NaScCl4 (Pbcn): theory against experiment

Volume: calculated: the RPA on the volume (on PBEsol's orbitals) 25.02 Å³/atom; DFT-r2SCAN 25.43 Å³/atom; DFT-HSE06 26.43 Å³/atom; r²SCAN+rVV10 24.61 Å³/atom | experiment: 25.52 Å³/atom (diffraction)